Calculated properties

Ca2Ni3CuSiGe (P3m1), superlattice with 2/2 periodicity by PBEsol -> volume per atom 17.0 Å3/atom
Bi2VSbO8 (I-4), superlattice with 1/1 periodicity by SevenNet-l3i5 (machine-learned potential) -> volume per atom 13.6 Å3/atom
MgCo2Zn3SnSi (P3m1), superlattice with 2/2 periodicity by r2SCAN -> volume per atom 14.8 Å3/atom
Zn2In2As2SeS (Pm), superlattice with 2/2 periodicity by SevenNet-0 (machine-learned potential) -> volume per atom 26.1 Å3/atom
Zr4Ta2BiSb (P4/mmm), 2 + 2 superlattice by r2SCAN -> volume per atom 21.5 Å3/atom
RuSiTe4 (Pca21), superlattice with 2/2 periodicity by PBEsol -> volume per atom 23.7 Å3/atom
D022 NbAl3 (I4/mmm) by PET-MAD-S 1.6 (machine-learned potential) -> volume per atom 15.8 Å3/atom
CoRu2Sb (P4/mmm) by PBEsol (remark: not the ground state) -> volume per atom 14.2 Å3/atom
V2Ni3Pd3 (Pmmm), 1 + 1 superlattice by PET-OMat-S (machine-learned potential) -> volume per atom 13.0 Å3/atom
La2AuZnGe2 (P-6m2) by PBEsol -> volume per atom 23.0 Å3/atom
KNaNb2O6 (P4mm), 1 + 1 superlattice by PBEsol -> volume per atom 12.6 Å3/atom
PdRu (P-3m1), 2 + 2 superlattice by r2SCAN -> volume per atom 14.2 Å3/atom
CsAuHgTeSe (Pmma), superlattice with 2/2 periodicity by HSE06 -> volume per atom 36.0 Å3/atom
TlAlPSb (Pmm2) by r2SCAN -> volume per atom 28.3 Å3/atom
Al2SbAs (Cmmm), 3 + 3 superlattice by PBEsol+D3(BJ) -> volume per atom 26.4 Å3/atom
Mo2NiPt (Pmm2), superlattice with 3/3 periodicity by HSE06 -> volume per atom 13.9 Å3/atom
Ir2Co2SiGe (P4/nmm), superlattice with 2/2 periodicity by PET-OMat-S (machine-learned potential) -> volume per atom 13.1 Å3/atom
HfVTe4 (P-3m1), superlattice with 2/2 periodicity by r2SCAN+D3(BJ) -> volume per atom 28.0 Å3/atom
Ti2Cu3Ag3 (Pmm2), superlattice with 1/1 periodicity by EAM (force field) -> volume per atom 15.7 Å3/atom
Ti2Tc2NiPdAl2 (P-4m2), 2 + 2 superlattice by PBEsol -> volume per atom 13.7 Å3/atom
W2Rh4CuNi (P4/mmm), 1 + 1 superlattice by r2SCAN -> volume per atom 13.6 Å3/atom
Rh3Mg2In (P4/mmm) by PBEsol -> volume per atom 15.2 Å3/atom
B2 IrAl by HSE06 -> volume per atom 13.3 Å3/atom
Mo2CoPt (I4/mmm) by EAM (force field) -> volume per atom 14.7 Å3/atom
Sr3Ca3SeTeS4 (C2), superlattice with 2/2 periodicity by PBEsol -> volume per atom 26.5 Å3/atom
scandium bismuthide (P63/mmc) by r2SCAN -> volume per atom 27.5 Å3/atom
chromium (Im-3m) by LDA -> volume per atom 10.9 Å3/atom; vs measured: volume = 11.99 Å³/atom (diffraction)
Zr8MnNi (C2/m), superlattice with 2/2 periodicity by BEEF-vdW -> volume per atom 20.6 Å3/atom
Ca4Pt4ZnCd (Pmmm), 1 + 1 superlattice by PET-OMAD-S (machine-learned potential) -> volume per atom 21.1 Å3/atom
Nb2ZrTiSi4 (Pm) by SevenNet-0 (machine-learned potential) -> volume per atom 16.0 Å3/atom
Hf2CuPd (Pmm2), superlattice with 3/3 periodicity by HSE06 -> volume per atom 17.7 Å3/atom
TaSi (Pnma) by MS-B86bl -> volume per atom 15.2 Å3/atom